Simulation summary

TASK gives LaPt2SbAs [No. 129] a calculated bandgap of 0.00 eV.
HSEsol predicts that α-Ti [P63/mmc] has a calculated bandgap of 0.00 eV. Measurements on Ti (P63/mmc) find a band gap of 0 eV (a metal, no gap).
GW (G0W0 from PBEsol) predicts that AgH4C2N3Te2 [No. 14] has a calculated bandgap of 3.47 eV.
DFT-HSE06 gives Pb2MgZnSe4 [Pm] a calculated bandgap of 2.11 eV.
DFT (LDA) predicts that tetragonal ErOCl has a calculated bandgap of 0.00 eV.
DFT (LDA) predicts that Hf3ZrO8 [No. 115] ((001)-plane biaxial strain: -2%) has a calculated bandgap of 4.43 eV.
DFT-PBEsol gives Ta6NiPt [No. 200] a calculated bandgap of 0.00 eV.
DFT-PBEsol predicts that ScPtAu2 [No. 123] has a calculated bandgap of 0.00 eV.
DFT-HSE06 predicts that La4Li4SiGe3 [No. 5] (cell parameters taken from La4Zn4SiGe3) has a calculated bandgap of 0.00 eV.
AM05 predicts that Sb9Se4S2 [P-1] has a calculated bandgap of 0.00 eV.
vdW-DF2 gives Na2CuSbS4 [No. 38] ((001)-plane biaxial strain: -3%) a calculated bandgap of 0.00 eV.
PBE0-1/3 predicts that YF3 [No. 59] has a calculated bandgap of 11.04 eV.
DFT (LDA) gives C24H16F4I2N2 [P-1] (+2.4% uniaxial strain along [010], other dimensions held) a calculated bandgap of 3.05 eV.
DFT-PBEsol predicts that PdIrNi2Ge2 [P-6m2] has a calculated bandgap of 0.00 eV.
PBEsol+DMFT predicts that CsCl-type TiAu has a calculated bandgap of 0.00 eV.
DFT-r2SCAN predicts that HfZrVTe6 [No. 8] (treated as non-magnetic) has a calculated bandgap of 0.00 eV.
vdW-DF-C09 gives delafossite CuFeO2 [R-3m] a calculated bandgap of 0.00 eV. Experiment gives CuFeO2 (R-3m) a band gap of 1.5 eV (delafossite).
DFT (LDA) gives Mg3Pb5S8 [No. 160] a calculated bandgap of 0.89 eV.
DFT-HSE06 predicts that M-carbon (C) [C2/m] has a calculated bandgap of 4.96 eV. Measurements on C (diamond, Fd-3m) find a band gap of 5.5 eV (bulk).
DFT-PBEsol predicts that Ta3W13 [Amm2] (+2% uniaxial strain along [010]) has a calculated bandgap of 0.00 eV.
HISS gives In7PAs4Sb2 [No. 160] ((10-10)-plane biaxial strain: +1.5%) a calculated bandgap of 0.00 eV.
HSEsol gives Co3Pd [Pmmn] a calculated bandgap of 0.00 eV.
SCAN+rVV10 predicts that Ti5TeS3 [No. 8] has a calculated bandgap of 0.00 eV.
DFT-HSE06 predicts that LuVO3 perovskite (pressure: 10 GPa) (remark: doubtful) has a calculated bandgap of 2.26 eV.